Ti<sub>2</sub>Pt<sub>2</sub>S<sub>3</sub>Se<sub>5</sub> (space group Pm)
functional: SCAN
remark: doubtful: the gap is so narrow that the bands may be crossed or inverted
computed lowest direct band-gap energy E<sub>dir</sub>: 0.133 eV

Ag<sub>2</sub>GeS<sub>3</sub> (space group Cmc2<sub>1</sub>), +2.4% (100) biaxial strain, out-of-plane dimension fixed
functional: revTPSS
computed lowest direct band-gap energy E<sub>dir</sub>: 0.850 eV
experiment: unstrained Ag2GeS3 (Cmc21): smallest direct gap = 2.13 eV (powder, UV-vis diffuse reflectance)